Simulation summary

According to AM05, Co2Sr2O5 (Ima2, orthorhombic) has a V/N of 12.7 Å³/atom. Experimentally, Co2Sr2O5 (Ima2) has a volume of 13.36 Å³/atom (diffraction). At the revPBE level, L12 AlZr3 shows a V/N of 21.4 Å³/atom. Experimentally, it has a volume of 21.18 Å³/atom (diffraction). According to r2SCAN0, monoclinic Ti2Nd2O7 (P21, monoclinic) has a V/N of 12.2 Å³/atom. Experimentally, Ti2Nd2O7 (P21) has a volume of 12.26 Å³/atom (293 K, diffraction). At the vdW-DF3-opt2 level, L12 PdCu3 (Pm-3m) shows a V/N of 12.6 Å³/atom. Measurements on it find a volume of 12.56 Å³/atom (diffraction). At the PBE0 level, phenacite-type Zn2GeO4 shows a V/N of 13.4 Å³/atom. In experiments on it, the volume is 13.41 Å³/atom (diffraction). At the DFT (r2SCAN) level, TaCaO2N (Pmc21, orthorhombic) shows a V/N of 12.3 Å³/atom. At the DFT (PBEsol) level, InSmBa2Te5 (Cmc21, orthorhombic) shows a V/N of 35.3 Å³/atom. Experiment gives it a volume of 35.76 Å³/atom (153 K, diffraction). At the PBEsol, at 300 K with vibrations, on the crystal relaxed again in that level, zinc-blende CdS (F-43m) shows a V/N of 24.8 Å³/atom. Experiment gives CdS (F-43m) a volume of 24.81 Å³/atom (diffraction). According to MS2, cubic Laves phase Pt2La has a V/N of 19.3 Å³/atom. As measured, it has a volume of 19.63 Å³/atom (diffraction). According to HSE06+D3, antifluorite Rb2S (Fm-3m, cubic) has a V/N of 36.5 Å³/atom. As measured, it has a volume of 37.31 Å³/atom (diffraction). According to r2SCAN+D4, Ba4NaSb3O12 (Im-3m, cubic) has a V/N of 14.2 Å³/atom. Experimentally, it has a volume of 14.18 Å³/atom (298 K, diffraction). At the DFT (PBEsol) level, AlB2-type CrB2 (P6/mmm) shows a V/N of 7.4 Å³/atom. When CrB2 (P6/mmm) is measured, the volume is 7.82 Å³/atom (diffraction). According to DFT (PBE), MgNaF3 (Pnma, orthorhombic) has a V/N of 11.8 Å³/atom. Experimentally, it has a volume of 11.23 Å³/atom (225 K, diffraction). According to rev-vdW-DF2, fluorite-type SrCl2 has a V/N of 28.1 Å³/atom. In experiments on it, the volume is 28.23 Å³/atom (diffraction). According to rev-vdW-DF2, CoSc2 (I4/mcm, tetragonal) has a V/N of 18.1 Å³/atom. In experiments on it, the volume is 19.04 Å³/atom (diffraction). According to PBE0, ICl (P21/c) (remark: it relaxed far from the starting structure) has a V/N of 45.6 Å³/atom. Experiment gives it a volume of 35.72 Å³/atom (diffraction). According to rev-vdW-DF2, ZrSiO4 (I41/amd, tetragonal) has a V/N of 11.1 Å³/atom. When ZrSiO4 (I41/amd) is measured, the volume is 10.93 Å³/atom (diffraction). According to DFT (r2SCAN), NbTbBa2O6 (I4/m, tetragonal) has a V/N of 15.2 Å³/atom. In experiments on NbTbBa2O6 (I4/m), the volume is 15.19 Å³/atom (diffraction). According to PBE+D3, B1 ZrC has a V/N of 12.8 Å³/atom. When it is measured, the volume is 12.98 Å³/atom (298 K, diffraction). According to B3LYP, hexagonal Pd2Ge (P-62m) has a V/N of 15.8 Å³/atom. At the r2SCAN+D4 level, Pb2Nb2O15Se4 (C2/c, monoclinic) shows a V/N of 15.5 Å³/atom. Measurements on Pb2Nb2O15Se4 (C2/c) find a volume of 15.45 Å³/atom (293 K, diffraction). At the optB88-vdW level, NbS2Cl2 (C2/m, monoclinic) shows a V/N of 21.9 Å³/atom. In the lab, it shows a volume of 21.90 Å³/atom (diffraction). At the LAK level, NaAl11O17 (P63/mmc) shows a V/N of 10.6 Å³/atom. Experimentally, it has a volume of 10.53 Å³/atom (diffraction). At the r2SCAN+rVV10 level, CeSi (Pnma, orthorhombic) shows a V/N of 24.1 Å³/atom. Experiment gives it a volume of 24.42 Å³/atom (diffraction).